First-principles data

We ran r²SCAN on AlGaB4 in C2/m and found that its density of states within about 0.4 eV of the Fermi energy is 0.130 states/eV per atom and its total-energy difference E − E(ordered Immm) is 3.297 meV/atom. We ran HSE06+D3 on CSe2 in P42/mnm, no. 136 (under 3 GPa pressure) and found that its ΔV/V0 is -30.60 %. We ran HSE06 on Ca6In2O in Fm-3m and found that its cell volume per atom is 27.9 Å³ per atom. When CH5NS2 in Pc, no. 7 (under 4 GPa pressure) is calculated with HSE06+D3, the calculated bandgap energy is 2.18 eV. We ran LDA on Pt6CrMo in P4/mmm, no. 123 (+3% equibiaxial strain in (100)) and found that its magnetization M is 0.49 Bohr magnetons per atom. We ran r²SCAN+rVV10 on Sr4Pt3P in Pmm2 and found that its cell volume per atom is 26.3 Å³ per atom. When B2 AlRu is calculated with r²SCAN, the cell volume per atom is 13.3 Å³ per atom. In experiments on AlRu (Pm-3m), the volume is 13.39 Å³/atom (diffraction). When Pt5ScSb in P4/mmm, no. 123 ([100] axis strained by +3.6%, remaining dimensions unchanged) is calculated with OFR2, the density of states within about 0.2 eV of the Fermi energy is 0.178 states/eV per atom, the strain energy per atom is 17.59 meV/atom and the axial stress under uniaxial loading (tensile positive) is 8.873 GPa. We ran SevenNet-0 (machine-learned potential) on Y3Co7Pd2 in R-3m and found that its stiffness matrix element C44 is 32.55 GPa, its Poisson's ratio νH in the Hill approximation is 0.354, its longitudinal sound velocity vl (polycrystalline) is 4.509 km/s, its polycrystalline shear wave velocity is 2.143 km/s and its elastic Debye temperature θD is 291.0 K. When WMnAg2O6 in R3, no. 146 is calculated with r²SCAN, the cell volume per atom is 12.5 Å³ per atom. When CrGa2TeO8 in Cmmm, no. 65 (+2.4% equibiaxial strain in (001)) is calculated with r²SCAN, the cell length a is 6.435 Å, the cell length b is 6.681 Å, the c-axis lattice parameter is 5.910 Å, the ρ_calc is 5.843 g/cm³, the mean NN distance is 1.930 Å and the smallest first-neighbour distance of gallium is 1.954 Å. When C6H6N2O2Te in P-1 (+2% biaxial strain in the (001) plane) is calculated with r²SCAN+D3(BJ), the cell length a is 4.991 Å, the cell length b is 6.293 Å, the c-axis lattice parameter is 12.87 Å, the ρ_calc is 2.230 g/cm³, the mean NN distance is 1.184 Å and the smallest first-neighbour distance of oxygen is 0.991 Å. We ran LDA on In4ZnPd in P4/mmm, no. 123 and found that its density of states within about 0.2 eV of the Fermi energy is 0.335 states/eV per atom, its G_VRH is 30.30 GPa, its polycrystalline Young's modulus (Hill) is 80.45 GPa, its stiffness matrix element C11 is 122.5 GPa, its stiffness matrix element C12 is 59.77 GPa and its stiffness matrix element C13 is 57.20 GPa. We ran PBEsol+DMFT on TaNiF6 in P4/mmm, no. 123 (P4/mmm-type order, 67% pairs of dissimilar atoms) and found that its calculated bandgap energy is 0.00 eV. We ran PBEsol on GeSi4C2 in R3m, no. 160 and found that its formation energy per atom is 0.31 eV atom⁻¹. When TiScNa2O4 in P2/m, no. 10 (+1.6% equibiaxial strain in (001)) is calculated with MACE-MPA-0 (machine-learned potential), the strain energy per atom is 4.352 meV/atom and the mean in-plane stress σ∥ (positive = tensile) is 3.690 GPa. When TaSe2 in R-3m (on the lattice of TaS2) is calculated with rVV10, the density of states within about 0.2 eV of the Fermi energy is 0.490 states/eV per atom, the G_VRH is 45.48 GPa, the polycrystalline Young's modulus (Hill) is 117.5 GPa, the stiffness matrix element C11 is 176.9 GPa, the stiffness matrix element C12 is 52.81 GPa and the stiffness matrix element C13 is 57.06 GPa. We ran LDA on CuIn5 in P4/mmm (-3% biaxial strain in the (100) plane) and found that its cell volume per atom is 21.5 Å³ per atom. When FeBaS2O8 in P-3m1, no. 164 ([0001] axis strained by +1.5%, remaining dimensions unchanged) is calculated with HSE06, the mean NN distance is 1.644 Å, the smallest first-neighbour distance of barium is 2.899 Å and the longest center-to-vertex distance in the Ba coordination polyhedron is 3.050 Å. When SnPt2Si2 in P63/mmc, no. 194 is calculated with MACE-MPA-0 (machine-learned potential), the stiffness matrix element C44 is 50.95 GPa, the Poisson's ratio νH in the Hill approximation is 0.377, the longitudinal sound velocity vl (polycrystalline) is 4.342 km/s, the polycrystalline shear wave velocity is 1.929 km/s and the elastic Debye temperature θD is 248.0 K. When ZnPb4Te2Se3 in Cm is calculated with HSE06, the ρ_calc is 7.548 g/cm³, the mean NN distance is 2.778 Å, the cell length a is 13.60 Å, the cell length b is 6.232 Å, the c-axis lattice parameter is 9.749 Å and the conventional unit-cell parameter β is 132.4 °. We ran vdW-DF-C09 on Ga6InSb5As2 in R3m, no. 160 (remark: doubtful: it includes the strain energy of another functional's geometry) and found that its formation energy per atom is -0.14 eV atom⁻¹. When TiFeGe in P63/mmc is calculated with MACE-MPA-0 (machine-learned potential) (remark: without LO-TO splitting), the top zone-centre optical mode is 314 cm^-1. We ran PBEsol on USn in R-3m (+2.4% uniaxial strain along [0001], other dimensions held) and found that its density of states within about 0.2 eV of the Fermi energy is 2.184 states/eV per atom, its spin polarization near EF is 56.16 %, its largest on-site spin moment is 1.805 μ_B, its strain energy per atom is 7.878 meV/atom and its axial stress under uniaxial loading (tensile positive) is 4.506 GPa.